| Crystal | Symmetry | Case | experiment | Method | Remark | Result |
|---|---|---|---|---|---|---|
| sodium tetrachloroindate | R-3m | - | - | PBEsol+D3(BJ) | - | volume 23 Å³ per atom |
| HfNbSi4Ti2 | Pmmm | +2.4% biaxial strain in the (001) plane | - | MACE-MPA-0 (machine-learned potential) | - | energy relative to the unstrained cell 6.096 meV/atom; mean in-plane stress, positive in tension 2.705 GPa |
| tetradymite-type Sb2SeTe2 | R-3m | +0.75% biaxial strain in the (0001) plane | unstrained Sb2SeTe2 (rhombohedral tetradymite-type, R-3m): highest zone-centre phonon 168 cm⁻¹ (300 K, polarised micro-Raman) | PBE+D3(BJ) | without LO-TO splitting | highest zone-center phonon 177 cm⁻¹ |
| Ag3F8H4Li | R-3m | at 6 GPa | - | DFT (PBEsol) | - | electron effective mass 0.58 electron masses |
| copper(II) selenide | - | two-dimensional structure | - | SevenNet-l3i5 (machine-learned potential) | - | formation energy -0.1 eV per atom |
| TaTe4Zr | P-3m1 | +0.75% uniaxial strain along [11-20] | - | DFT-LDA | - | calculated band gap 0.0 eV |
| AlN2Sc | P3m1 | - | - | DFT (PBE) | - | static dielectric constant 12 |
| ε-Ag3Sn | Pmmn | +1.6% biaxial strain in the (010) plane | - | PW91 | - | density of states within about 0.2 eV of the Fermi level 0.285 states/eV per atom |
| CdK4P2 | R-3m | +1.6% uniaxial strain along [11-20] | - | MS2 | - | electron effective mass 0.29 electron masses |
| SiO2 | P6222 | +1.5% uniaxial strain along [1-100], other dimensions held | - | DFT (PBEsol) | - | mean distance to the nearest neighbour 1.622 Å; shortest distance from Si to its first shell of neighbours 1.621 Å; longest distance from Si to its first shell of neighbours 1.623 Å |
| GaTe | - | sheet, +1.2% biaxial strain in its plane | - | DFT (PBEsol) | - | lowest optical phonon at the zone centre (negative if imaginary) 41.26 cm⁻¹ |
| Sn2S3Se | Pmc21 | - | - | r2SCAN+D3(BJ) | - | electron effective mass 0.33 electron masses |
| AgGaPtZn | F-43m | - | - | DFT (PBE) | - | density of states within about 0.2 eV of the Fermi level 0.335 states/eV per atom; mean Fermi velocity 9.922 10⁵ m/s |
| Ni3PbS2Sn | R-3m | - | - | DFT (PBE) | - | bulk modulus 61 GPa |
| HgS3SeZn3 | P3m1 | - | - | Stillinger-Weber (force field) | without LO-TO splitting | highest zone-center phonon 458 cm⁻¹ |
| Hf2ZrNbO8 | Pmm2 | -0.8% biaxial strain in the (001) plane | - | DFT (PBEsol) | - | lattice constant a 3.533 Å; lattice constant b 7.064 Å; lattice constant c 5.122 Å; density 8.691 g/cm³; mean distance to the nearest neighbour 2.049 Å; shortest distance from Nb to its first shell of neighbours 2.019 Å |